Computed values

Ag4WO5 in I4/m, +2% biaxial strain in the (001) plane; PBEsol; cell volume per atom 13.8 Å^3/atom
ordered GaSe₀.₇₅S₀.₂₅ in Cm; r2SCAN+D3(BJ); calculated energy band gap 1.55 eV
CaNi₂Ga in P6₃/mmc; PET-OMat-S (machine-learned potential); ΔH_f -0.38 eV atom⁻¹
USbBi in P4/nmm, +2.4% (001) biaxial strain; PET-OMat-S (machine-learned potential); cell volume per atom 29.9 Å^3/atom
Ge₇Si₂C in R3m, under an applied pressure of 6 GPa; r2SCAN; volumetric change -6.014 %
rorisite (CaFCl) in P4/nmm; r2SCAN; wavenumber of the lowest-lying optical phonon at the Brillouin zone centre (negative if imaginary) 145.0 cm-1
Cu₂SiSe₃ in Cc, +1.5% (100) biaxial strain; HSE06; calculated minimum vertical band gap 1.322 eV; median of the energy distribution of optical transitions 4.769 eV
Y2Pt4PbGa in P312; BEEF-vdW; density of states within about 0.4 eV of the Fermi energy 0.492 states/eV per atom
Cs₂PbCl₄ in C2/m; HSE06; calculated energy band gap 4.26 eV
Fe₄Co₂PtNi₃ in Amm2, under an applied pressure of 9 GPa; r2SCAN; cell volume per atom 11.2 Å^3/atom
CsBrF2 in R-3m, on the lattice of CsClF2; HLE17; m_e* 2.19 m₀
WCo₇ in Fm3̄m; LDA; polycrystalline longitudinal sound velocity 6.166 km s⁻¹; S-wave velocity of the polycrystalline material 3.330 km s⁻¹; θ_D^el 505.2 K
calcium nickel nitride in P4/mmm, uniaxially strained by +0.8% along [001]; r2SCAN; lattice parameter along the a axis 3.562 Å; unit cell dimension c 3.540 Å; mass per unit volume 4.170 g cm⁻³; mean nearest-neighbour (NN) spacing 2.020 Å; d_min(Ca–first shell) 2.518 Å; longest Ca bond length in the first coordination shell 2.518 Å
auric chloride in P2₁/c; rev-vdW-DF2; m_e* 1.77 m₀
Ag₂AuAl in P4/mmm; PET-OMAD-S (machine-learned potential); modulus of rigidity (Hill average) 30.48 GPa; Young's modulus E in the Hill approximation 84.29 GPa; C11 175.3 GPa; C12 85.47 GPa; C13 104.7 GPa; C33 139.7 GPa
Mg₃Cu₂Zn₂P₄ in P3̄m1, uniaxially strained by -0.8% along [112̄0]; PET-MAD-S 1.6 (machine-learned potential); total energy per atom referenced to zero strain 0.394 meV per atom; uniaxial stress (+ tensile, − compressive) -1.006 GPa
L12-ordered Au₃Cu, -2% (110) biaxial strain; EAM (force field); total energy per atom referenced to zero strain 6.861 meV per atom; mean biaxial stress (tension positive) -3.279 GPa
C14H12N2O4 in P-1, +1.6% biaxial strain in the (001) plane; r2SCAN+D3(BJ); cell volume per atom 9.2 Å^3/atom [experiment: unstrained C14H12N2O4 (P-1): volume 9.71 Å³/atom (173 K, diffraction)]
HfAuGa in P6̄2m; PBEsol; K_0 143 GPa
LaSnSbO₆ in P3̄1m; MACE-MPA-0 (machine-learned potential); cell volume per atom 14.9 Å^3/atom
Cs₃TeO₄F in I4/mcm; r2SCAN; C33 40.82 GPa; C44 16.69 GPa; isotropic Poisson ratio (VRH) 0.274; polycrystalline longitudinal sound velocity 2.947 km s⁻¹; S-wave velocity of the polycrystalline material 1.645 km s⁻¹; θ_D^el 189.6 K
molybdic anhydride-II in P2₁/m, uniaxially strained by -3% along [100]; HSE06+BSE; binding energy of the first direct exciton 0.474 eV; energy of the lowest optically active exciton 2.947 eV; index of refraction n at a wavelength of 589 nm accounting for electron-hole attraction 2.650 [experiment: unstrained MoO3 (Pnma): refractive index 2.3]
ZnRhTe in F4̄3m; r2SCAN; Fermi velocity averaged over the Fermi surface 6.572 10⁵ m/s
C3H5N3O8 in Cmc21, at 4 GPa; HSE06+D3(BJ); calculated minimum vertical band gap 5.528 eV